{"formula": "ordered In0.5Al0.5Sb", "sg": "P3m1", "case": "(0001) plane strained biaxially by -2.25%", "xc": "r2SCAN", "computed VBM–CBM gap [eV]": 0.82}
{"formula": "rhombohedral Ba2BiTaO6", "xc": "HSEsol+SOC", "computed VBM–CBM gap [eV]": 2.92, "observed": "Ba2BiTaO6 (R-3): band gap 3.2 eV (film, 40 nm, optical absorption)"}
{"formula": "ScAuO2", "sg": "R-3m", "case": "+2% biaxial strain in the (0001) plane", "xc": "PBEsol", "computed VBM–CBM gap [eV]": 1.91}
{"formula": "CoAlF5", "sg": "Immm", "xc": "MACE-MPA-0 (machine-learned potential)", "volume per atom [Å^3/atom]": 12.0}
{"formula": "scheelite-type LuAsO4", "xc": "PBEsol", "wavenumber of the lowest-lying optical phonon at the Brillouin zone centre (negative if imaginary) [cm⁻¹]": 117.8, "orientationally averaged electronic relative permittivity εr,∞": 4.165, "zero-frequency electronic refractive index (directional average)": 2.041, "birefringence n∥ − n⊥ relative to the optic axis": -0.050}
{"formula": "BaAl2Ge2", "sg": "Fmmm", "xc": "PBEsol", "unit-cell parameter a [Å]": 6.004, "unit-cell parameter b [Å]": 6.008, "c lattice constant [Å]": 12.47, "density [g/cm³]": 4.968, "average nearest-neighbor distance [Å]": 2.759, "average bond length from Al to its 4 closest atoms [Å]": 2.596}
{"formula": "InAlPSb", "sg": "P-4m2", "xc": "r2SCAN", "single-crystal elastic constant C13 [GPa]": 46.09, "single-crystal elastic constant C33 [GPa]": 91.60, "single-crystal elastic constant C44 [GPa]": 41.14, "ν (Hill average)": 0.273, "Vickers hardness (empirical model) [GPa]": 4.980, "polycrystalline longitudinal elastic wave velocity vl [km s⁻¹]": 4.855}
{"formula": "Ti2MoNi", "sg": "Fm-3m", "case": "lattice fixed to that of Ti2MoAl", "xc": "HSE06", "computed VBM–CBM gap [eV]": 0.00}
{"formula": "SrCd2O3", "sg": "Immm", "xc": "MACE-MPA-0 (machine-learned potential)", "remark": "without LO-TO splitting", "maximum zone-center phonon frequency (no LO-TO splitting) [cm⁻¹]": 489}
{"formula": "SrAuLiSi2", "sg": "I-4m2", "xc": "PET-OMAD-S (machine-learned potential)", "remark": "without LO-TO splitting", "maximum zone-center phonon frequency (no LO-TO splitting) [cm⁻¹]": 406}
{"formula": "Ga4Al2As5Sb", "sg": "P3m1", "xc": "PBEsol", "volume per atom [Å^3/atom]": 23.7}
{"formula": "BiAlF6", "sg": "R-3", "xc": "PBEsol+D3", "remark": "doubtful: it relaxed to a cell whose proportions differ from the given one's by over 8%", "formation energy from the elements [eV/atom]": -2.96}